We ran AK13 on BaCu$_2$GeS$_3$Se (P1) and found that its calculated lowest direct band-gap energy E$_{dir}$ is 1.247 eV.
When MoRuGe (P-6m2) is calculated with DFT-r2SCAN, the cell volume per atom is 14.5 A^3/atom.
When aluminum tin oxide (Al$_4$SnO$_8$) (C2/m) is calculated with SevenNet-l3i5 (machine-learned potential), the bulk modulus is 158 GPa.
When Pb$_5$SSe$_3$Te (I4mm) (uniaxially strained by -2.25% along [001]) is calculated with DFT-HSE06, the average lateral strain is 0.254 %.
When Al$_3$BP$_3$Sb (Amm2) is calculated with DFT-PBEsol, the m$_h$* (harmonic average over directions) is 0.293 mₑ, the modulus of rigidity (Hill average) is 50.26 GPa, the E$_{Hill}$ is 126.4 GPa, the VRH Poisson's ratio is 0.258 and the Vickers hardness H$_V$ from an empirical formula is 7.589 GPa.
We ran OFR2 on ScTaN2 (R3m) and found that its cell volume per atom is 10.9 A^3/atom.
When SbNS$_2$Cl$_6$ (Immm) (P = 1.5 GPa) is calculated with PBEsol+D3, the cell volume per atom is 22.9 A^3/atom. Experimentally, SbNS2Cl6 (Immm) at ambient pressure has a volume of 26.22 Å³/atom (diffraction).
When cesium lutetium oxide (CsLuO$_2$) (R-3m) is calculated with DFT-r2SCAN, the lowest q = 0 optical phonon frequency ν$_{opt}$ (minus sign if imaginary) is 53.07 cm⁻¹, the mean κ$_{lat}$ (T = 300 K) is 7.180 W/m·K, the κ$_L$ (⊥ c, 300 K) is 8.539 W/m·K, the lattice thermal conductivity κ$_L$ along c at 300 K is 4.462 W/m·K and the directionally averaged lattice thermal conductivity at 300 K without isotope scattering is 7.182 W/m·K.